formula & symmetry & case & experiment & theory & remark & result \\
\hline
ScRh$_{2}$CoB & P4/mmm, No. 123 & rhodium-site manganese (Mn$_\text{Rh}$), 1 out of 12 & - & HSE06 hybrid DFT & doubtful: it includes the strain energy of another functional's geometry & energy of substitution 1.6 eV \\
TaNbInC & P$\bar{6}$m2, No. 187 & - & - & DFT (PBEsol) & - & bulk modulus B 180 GPa \\
Pt2Ni5Ga2 & C2/m & (100) surface, 10.5 Å film & - & BLYP & - & E$_{vac}$ − E$_{F}$ 4.3 eV \\
Cs2RuF2I4 & I4/mmm & - & - & SevenNet-0 (machine-learned potential) & doubtful: it relaxed to a cell whose proportions differ from the given one's by over 8% & Γ-point frequency of the computational cell's topmost phonon branch 508.2 cm⁻¹ \\
TiV2 & P63/mmc & (10-10) surface, 4.3 Å film & - & r2SCAN+D3(BJ) & - & electronic density of states near the Fermi level (within about 0.2 eV) 1.298 states/eV per atom \\
Mg$_{4}$RhCu$_{3}$ & P4/mmm, No. 123 & rhodium-site gold (Au$_\text{Rh}$), 1 out of 4 & - & MS-PBEl & doubtful: it includes the strain energy of another functional's geometry & energy of substitution -0.4 eV \\
Ir6CoNi & C2/m & - & - & BEEF-vdW & - & electronic density of states near the Fermi level (within about 0.4 eV) 1.170 states/eV per atom; spin polarization P close to the Fermi level -5.76 %; max. atomic spin moment m$_{s}$ 1.522 μ_B \\
Pt$_{3}$AuPd$_{2}$Cu$_{6}$ & I4mm, No. 107 & - & - & PET-OMat-S (machine-learned potential) & - & formation enthalpy -0.1 eV/atom \\
YAu$_{2}$Ga$_{2}$ & I4/mmm, No. 139 & gallium-site zinc (Zn$_\text{Ga}$), 1 out of 10 & - & mBEEF & - & electronic density of states near the Fermi level (within about 0.4 eV) 0.445 states/eV per atom \\
PdAgZn$_{2}$(110) slab & Fm$\bar{3}$m, No. 225 & thickness t = 8.7 Å & - & r2SCAN meta-GGA & - & surface formation energy 1.1 J/m^2 \\
Yb$_{2}$Pd$_{2}$In & P4/mbm, No. 127 & indium-site magnesium (Mg$_\text{In}$), 1 out of 6 & - & HSE06 hybrid DFT & doubtful & electronic density of states near the Fermi level (within about 0.4 eV) 0.381 states/eV per atom \\
TaW$_{3}$S$_{5}$Se$_{3}$ & Pm, No. 6 & neutral vacant sulfur site (Va$_\text{S}$) (site 2 of 5), 24-atom simulation cell, with respect to the elemental phases & - & r2SCAN+D3(BJ)-ATM & doubtful: it includes the strain energy of another functional's geometry & ΔE$_{f}$ 3.8 eV \\
4Hb-TaS2 & P63/mmc & Sb substituting for Ta (site 1 of 2), 1 in 12 & - & rVV10 & - & energy of substitution 3.8 eV \\
Mg3Sn5O8 & P4mm & Ga substituting for Sn (site 1 of 4), 1 in 10 & - & HSE06 hybrid DFT & - & calculated largest spacing between adjacent energy levels near the Fermi level 0.976 eV; calculated HOMO-LUMO gap 0.976 eV; M$_{tot}$ per cell 1 μ_B; max. atomic spin moment m$_{s}$ 0.125 μ_B \\
Ta$_{3}$Mo & Immm, No. 71 & - & - & DFT (PBEsol) & - & electronic density of states near the Fermi level (within about 0.4 eV) 0.939 states/eV per atom \\
Al$_{2}$SiSe & I$\bar{4}$2d, No. 122 & - & - & MS-PBEl & - & hole eff. mass (directional harmonic avg.) 0.593 m₀ \\
HfWTi$_{2}$O$_{8}$ & - & thin film exposing the (100) face, t$_{film}$ ≈ 10 Å, surface ∥ parent {100}_tet & - & HSE06 hybrid DFT & doubtful & IP 5.3 eV \\
FrAgS(100) slab & Cmcm, No. 63 & thickness t = 10.7 Å & - & DFT-LDA & - & IP 4.4 eV \\
AgCl(11$\bar{2}$0) slab & R3m, No. 160 & thickness t = 6.3 Å & - & HSE06 hybrid DFT & doubtful: it includes the strain energy of another functional's geometry & surface formation energy 0.1 J/m^2 \\
SiSe$_{2}$ & P2$_{1}$/c, No. 14 & - & SiSe2 (Ibam): formation enthalpy -180 kJ/mol (298 K, thermochemical tables) & PET-OMat-S+D3(BJ) (machine-learned potential) & - & formation enthalpy -0.4 eV/atom \\
BaMgIn3 & I-4m2 & (100) surface, 4.8 Å film & - & r2SCAN meta-GGA & - & surface formation energy 0.7 J/m^2 \\
La2Pt2Au & P4/mbm & neutral Au-on-La antisite, 30-atom cell & - & r2SCAN+SOC & - & electronic density of states near the Fermi level (within about 0.4 eV) 0.468 states/eV per atom \\
Sc$_{5}$GeSe$_{5}$ & C2/m, No. 12 & - & - & PET-OMat-S (machine-learned potential) & - & lowest optical phonon frequency at Γ (imaginary shown as negative) 81.86 cm⁻¹ \\
Ca$_{2}$Fe$_{2}$Ge$_{2}$N(010) slab & C2/m, No. 12 & thickness t = 5.9 Å & - & PBEsol+DMFT & - & calculated band gap E$_{g}$ 0.0 eV \\